1. SnGe3Si6 [Imm2], -3% biaxial strain in the (100) plane: DFT-HSE06 computed band gap 0.15 eV
2. thortveitite (Sc2Si2O7) [C2/m], +0.5% uniaxial strain along [001]: DFT-r2SCAN total (electronic + ionic) dielectric constant 9.8
3. MgBiSbF$_{12}$ [P1, no. 1]: r²SCAN+D3(BJ) (remark: without LO-TO splitting) highest Γ-point phonon frequency 693 cm-1
4. AgIn4AlSe8 [P-42m]: DFT-PBEsol frequency of the lowest Γ-point optical mode (negative values denote imaginary frequencies) 33.68 cm-1, lattice thermal conductivity at 300 K, averaged over x, y and z 1.872 W/(m K), lattice thermal conductivity perpendicular to the c axis at 300 K 2.303 W/(m K), c-axis component of the lattice thermal conductivity tensor at 300 K 1.011 W/(m K), average κ$_{L}$ at 300 K (isotopically pure) 1.885 W/(m K)
5. L10 NiFe, -3% axial strain in the [100] direction: EAM (force field) cell volume per atom 10.2 A^3/atom; vs experiment: unstrained NiFe (P4/mmm): volume 11.49 Å³/atom (diffraction)
6. ordered Cd$_{0.75}$Hg$_{0.25}$S$_{0.5}$Te$_{0.5}$ [P3m1, no. 156], +2% axial strain in the [0001] direction: Stillinger-Weber (force field) (remark: without LO-TO splitting) highest Γ-point phonon frequency 347 cm-1
7. Hg$_{2}$Mg$_{4}$S$_{3}$Se$_{3}$ [P3m1, no. 156]: DFT-PBEsol formation energy -0.92 eV atom⁻¹
8. Cs3AgTe [P63/m], -1.5% uniaxial strain along [0001], other dimensions held: DFT-r2SCAN (remark: doubtful) density of states N(E) averaged over approximately E$_{F}$ ± 0.2 eV 0.347 states/eV per atom